First-principles data

At the PET-MAD-S 1.6 (machine-learned potential) level, V2NbSi6 in C222, No. 21 shows a volume of 13.1 Å³/atom.
At the MACE-MPA-0 (machine-learned potential) level, In2PSb in R3m, No. 160 (remark: without LO-TO splitting) shows a highest zone-center phonon frequency of 277 cm-1.
At the GGA-PBEsol level, Cu2Rb2SeTe in P-6m2, No. 187 shows a formation energy of -0.57 eV/atom.
At the DFT-LDA level, Ga3CuAs2Te2 in P-4m2, No. 115 (-0.5% (110) biaxial strain) shows a volume of 24.0 Å³/atom.
According to PET-OMat-S (machine-learned potential), MoCaSe4 in I41/a, No. 88 has a formation energy of -0.70 eV/atom.
At the HISS level, La2O3 in Pnma shows a calculated band gap of 4.50 eV. In the lab, La2O3 (P-3m1) shows a band gap of 5.4 eV (single crystal, optical absorption edge).
At the r²SCAN level, Ta2Mg2O7 in C2/m, No. 12 shows a formation energy of -3.03 eV/atom.
At the r²SCAN level, AlCo3Mn2 in Cmmm, No. 65 (+1.5% (100) biaxial strain) shows a lattice constant a of 3.961 Å, a lattice constant b of 12.17 Å, a lattice constant c of 2.898 Å, a density of 7.455 g/cm³, a mean distance to the nearest neighbour of 2.454 Å and a shortest distance from Al to its first shell of neighbours of 2.454 Å.
At the HSE level, KNaO6At2 in R3 shows a highest zone-centre vibration of the computed cell of 754.2 cm⁻¹ and an energy of mixing from KO3At and NaO3At in the R3c structure of 10.67 meV/atom.
According to r²SCAN, Cd4S2SeTe in Cm, No. 8 (remark: without LO-TO splitting) has a highest zone-center phonon frequency of 265 cm-1.
At the WC level, rock-salt CsF in Fm-3m, No. 225 (+2.25% (001) biaxial strain) shows a mean electron effective mass of 0.41 m_e.
According to r²SCAN, WIn6O12 in R-3, No. 148 (biaxially strained by +3% in the (0001) plane, cell otherwise fixed) (remark: without LO-TO splitting) has a highest zone-center phonon frequency of 785 cm-1.
At the PET-OMat-S (machine-learned potential) level, Sn2AuPd2 in P3m1, No. 156 shows a volume of 20.2 Å³/atom.
According to GGA-PBEsol, BaSe2S in P-421m has a formation energy of -1.07 eV/atom.
According to HSE, Ta2Mn2Ir3Rh in Fmmm (remark: doubtful: it relaxed to a cell whose proportions differ from the given one's by over 8%) has a calculated band gap of 0.00 eV.
At the HSE level, 2H-AlCuO2 (+1.6% (10-10) biaxial strain) shows a lattice constant c of 11.47 Å, a density of 4.989 g/cm³, a mean distance to the nearest neighbour of 1.894 Å, a shortest distance from O to its first shell of neighbours of 1.892 Å, a longest distance from O to its first shell of neighbours of 1.930 Å and a strain normal to the (10-10) plane of -0.814 %. When unstrained AlCuO2 (P63/mmc) is measured, a = 2.858, c = 11.293 Å (diffraction). When unstrained AlCuO2 (rhombohedral, R-3m) is measured, the density is 5.104 g/cm³ (X-ray).